First-principles data

## SrBiSbSnO6 [R3]
GGA-PBEsol results
remark: doubtful: the cell and its end members may not have kept one structure
enthalpy of mixing ΔH_mix from the R3 end members SrBi2SnO6 and SrSb2SnO6: 24.50 meV/atom

## AgCNS [C2/c]
r²SCAN results
remark: doubtful: it relaxed to a cell whose proportions differ from the given one's by over 8%
static dielectric constant: 10.9

## Rb2SeBr4 [I4/mmm]
r²SCAN+SOC results
calculated Eg: 2.06 eV

## TlBiTe2 [R3m]
PET-OMat-S (machine-learned potential) results
remark: without LO-TO splitting
highest optical phonon frequency at Γ: 113 cm⁻¹

## Mg3Ga2O6 [R3m], -2.4% biaxial strain in the (0001) plane, other dimensions held
r²SCAN results
remark: without LO-TO splitting
highest optical phonon frequency at Γ: 743 cm⁻¹

## ordered CdS0.5Se0.5 [#115]
HSE results
calculated Eg: 1.75 eV

## AuBrCl [#11]
HSE06+D3(BJ) results
mean atomic volume: 26.2 Å³/atom

## ordered Mg0.2Cd0.4Zn0.4O [#160]
HSE results
calculated Eg: 1.76 eV

## CoNiAs [#189]
r²SCAN results
E_f: -0.09 eV atom⁻¹

## Rb2HOCl [#11]
r²SCAN results
electron effective mass: 0.44 m_0

## CsRbSbF5 [#38], +1.6% biaxial strain in the (100) plane
r²SCAN results
E(ε) − E(0): 0.854 meV/atom
mean in-plane stress (negative in compression): 0.409 GPa

## Cd3HgSSeTe2 [Cm]
Stillinger-Weber (force field) results
aggregate shear-wave velocity VS: 1.908 km/s
Debye temperature from elastic constants: 204.2 K

## ordered Cd0.25Hg0.75Te [#121], +6.75% shear strain between [001] and [110]
r²SCAN0 results
remark: doubtful
calculated Eg: 0.81 eV

## zinc-blende GaN, at 8 GPa
GGA-PBEsol results
mean atomic volume: 10.9 Å³/atom
experimental value: GaN (P63mc) at ambient pressure: volume 11.52 Å³/atom (diffraction)

## HfPdZn2 [#216]
GGA-PBEsol results
elastic modulus C44: 60.24 GPa
free-carrier plasma energy averaged over all directions: 4.089 eV
mean ρ0 × λ over crystal directions: 15.88 10⁻¹⁶ Ω m²
Poisson's ratio (Voigt–Reuss–Hill average): 0.413

## Ca2Tl3Al [#8]
r²SCAN results
Tl-site bond length averaged over the 10 nearest neighbours: 3.297 Å